Calculated properties

Formula, Space group, experimental value, Theory, Remark, Net magnetic moment [μB/atom]
ε-FeSi, P2_13, "FeSi (phase not stated): saturation moment per atom 0.1 μB (5 K, disordered alloy, per Fe atom, magnetisation measurements)", HSE06+D3, in its own antiferromagnetic order, 0.00
lacunar spinel GaMo4S8, F-43m, -, HSE06, -, 0.08
W5Si3-type Cr5Si3, -, -, revPBE, -, 0.00
CaFe4Sb12, Im-3, -, vdW-DF2, in its own antiferromagnetic order, 0.00
O'3-NaNiO2, -, -, RPBE, in its own antiferromagnetic order, 0.00
C14 Laves phase TiCr2, -, -, vdW-DF-cx, -, 0.00
GdFeO3 perovskite, -, "saturation moment per atom 0.0098 μB (orthoferrite, in a saturating field, weak ferromagnetic moment of canted antiferromagnet)", RPBE, in its own antiferromagnetic order, 0.00
Heusler Co2MnSi, -, saturation moment per atom 1.25 μB (L2_1 Heusler), revPBE, -, 1.25
HgCr2Se4, Fd-3m, saturation moment per atom 0.806 μB (spinel), r2SCAN0, -, 0.86
cubic VO, -, -, r2SCAN+D3, in its own antiferromagnetic order, 0.00
PbFeO(BO3), Pnma, -, revPBE+D3, D3 may have made this false; in its own antiferromagnetic order, 0.00
kosmochlor (NaCrSi2O6), -, -, BLYP, in its own antiferromagnetic order, 0.00
1T-FeI2, -, -, r2SCAN+U+rVV10, in its own antiferromagnetic order, 0.00
CrAs, Pnma, "CrAs (zincblende, F-43m): saturation moment per atom 1.5 μB (film, 300 K, epitaxial on GaAs(001), field in plane, SQUID magnetometry)", HSE06, in its own antiferromagnetic order, 0.00
KEuPSe4, P21/m, -, r2SCAN0, -, 1.00
Cr5B3, I4/mcm, -, r2SCAN+rVV10, -, 0.00
NaYbS2, R-3m, "saturation moment per atom 0.4 μB (in a saturating field, in the basal plane, high-field magnetization)", r2SCAN0, in its own antiferromagnetic order, 0.00
CsCl-type ZrCo, -, -, RPBE, -, 0.48
MoOCl2, C2/m, -, HSE06, in its own antiferromagnetic order, 0.00
bcc Cr, -, -, r2SCAN+D3, in its own antiferromagnetic order, 0.00
EuIn2As2, P6_3/mmc, "saturation moment per atom 1.38 μB (single crystal, in a saturating field, 2 K, magnetization isotherm)", PBE, -, 1.40
Fe2(SeO3)3, P63/m, -, r2SCAN+D4, in its own antiferromagnetic order, 0.00
GdB6, Pm-3m, -, PBE, in its own antiferromagnetic order, 0.00
lawrencite (FeCl2), R-3m, "saturation moment per atom 1.467 μB (single crystal, in a saturating field, 4.2 K, saturation magnetisation above the metamagnetic transition)", rev-vdW-DF2, in its own antiferromagnetic order, 0.00